First-principles data

- tetragonal Hf-Zr-Rh compound Hf<sub>4</sub>ZrRh (P4/mmm, tetragonal), -0.5% uniaxial strain along [001]: LDA electronic DOS in a window of about ±0.2 eV centered on the Fermi energy 1.043 states/eV per atom
- Bi3O4I (P4/mmm): r²SCAN ρ 8.782 g/cm3, ⟨d<sub>NN</sub>⟩ 2.460 Å, lattice parameter a 3.984 Å, c 9.741 Å, average I-site bond length (20 nearest neighbors) 3.835 Å
- trigonal Nb-Ta-Mo compound Nb<sub>4</sub>Ta<sub>3</sub>Mo<sub>2</sub> (P-3m1, trigonal), at 6 GPa: TM (remark: doubtful) electronic DOS in a window of about ±0.2 eV centered on the Fermi energy 0.982 states/eV per atom
- α-V<sub>2</sub>Zn<sub>2</sub>O<sub>7</sub> (C2/c, monoclinic), on the lattice of Ni2V2O7: r²SCAN harmonic average of the effective mass of holes over crystal directions 2.034 m_0
- cubic Y<sub>2</sub>MnS<sub>4</sub> (yttrium manganese sulfide) (Fd-3m, cubic), +2% uniaxial strain along [001]: HSE06 theoretical band gap E<sub>g</sub> 1.94 eV
- tetragonal Ta-Au compound TaAu (P4/mmm, tetragonal): r²SCAN Debye temperature Θ<sub>D</sub> from the average sound velocity 272.8 K
- monoclinic EuI<sub>3</sub>O<sub>9</sub> (P2<sub>1</sub>/c, monoclinic): PBEsol Debye temperature Θ<sub>D</sub> from the average sound velocity 285.0 K
- Cd2HgS2Te (Imm2): vdW-DF theoretical minimum vertical band gap 0.315 eV
- Au7Pt (I4/mmm): PET-OMat-S (machine-learned potential) V/N 17.6 Å³ per atom
- In3AlP2Sb2 (Amm2): PET-OMAD-S (machine-learned potential) V/N 28.3 Å³ per atom
- cubic Au-Zn-In compound Au<sub>2</sub>ZnIn<sub>3</sub> (Pn-3m, cubic): optB88-vdW formation enthalpy -0.18 eV atom⁻¹
- tetragonal La-Y-Ag compound LaY<sub>3</sub>Ag<sub>2</sub> (P4/mmm, tetragonal): PBEsol+SOC V/N 26.3 Å³ per atom
- orthorhombic HMnOI (Pmc2<sub>1</sub>, orthorhombic), -2% biaxial strain in the (010) plane: CHGNet 0.3.0 (machine-learned potential) E<sub>strain</sub> 1.533 meV per atom, mean in-plane stress σ<sub>∥</sub> (positive = tensile) -0.719 GPa
- MgLa2HfO6 (R-3): PBEsol harmonic average of the effective mass of holes over crystal directions 1.067 m_0
- triclinic C<sub>14</sub>H<sub>14</sub>N<sub>4</sub>O<sub>4</sub> (P-1, triclinic): PET-MAD-S 1.6+D3(BJ) (machine-learned potential) lowest optical phonon frequency at Γ (imaginary shown as negative) 56.10 cm^-1
- monoclinic HfTiFe<sub>3</sub>Sb<sub>2</sub> (hafnium titanium iron antimonide) (Cm, monoclinic), R3m order: LC-ωPBE theoretical band gap E<sub>g</sub> 5.95 eV
- rhombohedral Cd-Au-Zn compound Cd<sub>2</sub>AuZn<sub>3</sub> (R-3m, rhombohedral), -1% biaxial strain in the (0001) plane: PBEsol (remark: doubtful) E<sub>strain</sub> 1.780 meV per atom
- CdI2-type VTe<sub>2</sub>, -3% biaxial strain in the (0001) plane: rev-vdW-DF2 lattice strain Δd/d<sub>0</sub> of the (0001) planes 5.192 %
- tetragonal Tb<sub>2</sub>O<sub>2</sub>S (I4/mmm, tetragonal): SevenNet-l3i5 (machine-learned potential) formation enthalpy -3.07 eV atom⁻¹ [measured: Tb2O2S (P-3m1): formation enthalpy = -1763 kJ/mol (powder, average of compiled experimental values)]
- orthorhombic Sr-Pd-Fe-Bi compound SrPdFeBi<sub>2</sub> (F222, orthorhombic): PET-OMat-S (machine-learned potential) V/N 26.5 Å³ per atom
- Ag4C4N4Te3S (Pm), +3% biaxial strain in the (001) plane: GW (G₀W₀@HSE06) (remark: doubtful) k at 589 nm 0.000
- tetragonal Ba-Mg-Au compound BaMg<sub>2</sub>Au<sub>2</sub> (I4/mmm, tetragonal), +1.5% uniaxial strain along [001]: SCAN V/N 24.8 Å³ per atom
- trigonal Ni-Cu compound NiCu (P3m1, trigonal), at 8 GPa: PET-OMat-S (machine-learned potential) V/N 10.8 Å³ per atom
- LaCuSe2 (P63/mmc): AM05 formation enthalpy -1.09 eV atom⁻¹